r²SCAN predicts that Al₂PtTi₆ in P6̄2m, No. 189 (at the lattice parameters of Hf₆PtAl₂) has a density of states within about 0.2 eV of the Fermi energy of 1.123 states/eV per atom.

r²SCAN predicts that MgCaSrPAs in Cmc2₁, No. 36 has an electron band mass of 0.36 mₑ.

vdW-DF-cx gives ordered Si₀.₅Sn₀.₅ in P6₃mc, No. 186 a volume of 27.7 Å³/atom.

EAM (force field) gives Pt₅Co in P4/mmm, No. 123 a single-crystal elastic constant C44 of 86.22 GPa, a Poisson's ratio (Voigt–Reuss–Hill average) of 0.383, a longitudinal wave velocity of the polycrystalline aggregate of 4.240 km s⁻¹, an aggregate shear-wave velocity VS of 1.844 km s⁻¹ and an elastic-constant Debye temperature TD of 255.3 K.

DFT-LDA predicts that C₃₈H₂₂ in P2₁/c, No. 14 (P = 2 GPa) (remark: doubtful) has an electron band mass of 2.63 mₑ.

HLE17 predicts that Cs2TlRhCl6 in Fm-3m has an electron band mass of 0.62 mₑ.

GGA-PBEsol gives CdNa₂Br₄ in Cmmm, No. 65 a volume of 29.0 Å³/atom.

GGA-PBEsol predicts that Hg3Zn2S5 in R3m (+1% biaxial strain in the (11-20) plane) has a volume of 23.1 Å³/atom.

HSE predicts that Al₃Au₃Zr₂Sc in Amm2, No. 38 (biaxial ε∥ = +2%, (001) plane) has a density of states within about 0.2 eV of the Fermi energy of 0.327 states/eV per atom, a strain-induced change in total energy of 9.863 meV per atom and an average in-plane stress (σxx + σyy)/2 (tensile > 0) of 4.041 GPa.

r²SCAN gives InAlPAs in Pmm2 a computed minimum direct energy gap of 1.556 eV.

GGA-PBEsol gives USb₂ (uranium diantimonide) in P4/nmm, No. 129 (uniaxial strain ε = +1% along [100]) a density of states within about 0.4 eV of the Fermi energy of 2.147 states/eV per atom, a maximum local spin moment of 1.821 Bohr magnetons, a strain-induced change in total energy of 0.370 meV per atom and an applied uniaxial stress (σ > 0 for tension) of 0.483 GPa. Measurements on unstrained USb2 (P4/nmm) find an ordered moment of 1.9 μB (single crystal, for U, elastic neutron scattering).

GGA-PBEsol gives Ru₂B₃ in P6₃/mmc, No. 194 (sheared by +3.38% between the [112̄0] and [0001] axes) a density of states within about 0.2 eV of the Fermi energy of 0.201 states/eV per atom, a strain-induced change in total energy of 6.932 meV per atom and a σ_shear of 7.091 GPa.

HSE predicts that double perovskite RuLuBa₂O₆ (Fm-3m starting geometry) has a unit-cell parameter a of 8.280 Å, a density ρ of 7.566 g/cm³, a ⟨dNN⟩ of 2.168 Å and a minimum distance from Ru to any other atom of 1.947 Å. As measured, RuLuBa2O6 (Fm-3m) has a = 8.272 Å (diffraction).

rev-vdW-DF2 gives ordered BeBr₁.₅I₀.₅ in Cm, No. 8 a volume of 28.5 Å³/atom.

vdW-DF-C09 gives CrFCl₂ in Immm, No. 71 (+2% biaxial strain parallel to (001), zero out-of-plane strain) a maximum local spin moment of 2.882 Bohr magnetons, a strain-induced change in total energy of 8.884 meV per atom and an average in-plane stress (σxx + σyy)/2 (tensile > 0) of 3.826 GPa.

GGA-PBEsol gives D019 InNi₃ (FM) a density of states within about 0.2 eV of the Fermi energy of 1.133 states/eV per atom, a spin polarization ratio near the Fermi energy of -37.12 % and a maximum local spin moment of 0.167 Bohr magnetons.